DFT results

aluminum vanadium carbide (AlVC₂) (#186) by PET-OMat-S (machine-learned potential) -> elastic constant C44 68.54 GPa
ordered In₁.₅Al₀.₅O₃ (#146), cadmium at the indium position (site 1 of 3), substituted fraction x = 1/12 by r2SCAN -> net spin moment of the cell 1 μB, largest spin moment on one atom 0.107 μB
In2TeSe (R3m), sheet, 2 layers by LDA (remark: doubtful) -> electron affinity 5.14 eV
titanium niobium silicide (TiNbSi₄) (#22), zirconium at the titanium position, 16.7% Zr-doped by PBE -> lattice constant a 4.852 Å, lattice constant b 8.368 Å, lattice constant c 8.656 Å, mean distance from the doped site to its 14 nearest neighbours 2.900 Å, change in volume per atom 1.310 %
Cr3Te4 (C2/m), (110) surface, 11.2 Å film by PBE -> work function 4.65 eV [expt.: Cr3Te4 (C2/m): work function 5.49 eV (film, 7 nm, synchrotron photoemission)]
AlSb (aluminum antimonide) (#119) by PBE -> volume 30.3 Å³ per atom [expt.: AlSb (F-43m): volume 28.86 Å³/atom (diffraction)]
ordered Cs₀.₅K₀.₅Br(11-20) (#166), film thickness 5.0 Å by PBE -> electron affinity 1.58 eV
rock salt niobium monocarbide, boron at the carbon position, substituted fraction x = 1/16 by PBE (remark: doubtful: it includes the strain energy of another functional's geometry) -> substitution energy 0.00 eV
platinum nickel silicide (PtNiSi₂) (#31), (100) face, film thickness 3.5 Å by PBEsol -> mean distance to the nearest neighbour 2.357 Å, distance between the film's outermost nuclei 2.608 Å, shortest distance between two atoms 2.356 Å
FeCoNi₂ intermetallic (#25), (110) face, film thickness 6.1 Å by r2SCAN (remark: doubtful: it includes the strain energy of another functional's geometry) -> surface energy 2.14 J/m²
Hg₂AsI (#160), selenium at the iodine position, substituted fraction x = 1/7 by LDA -> lattice constant a 4.405 Å, lattice constant c 22.13 Å, mean distance from the doped site to its 4 nearest neighbours 2.695 Å, change in volume per atom -2.294 %
SiO2 (P21), neutral Si vacancy (site 1 of 2), 36-atom cell by PBEsol -> net spin moment of the cell 4 μB, largest spin moment on one atom 0.726 μB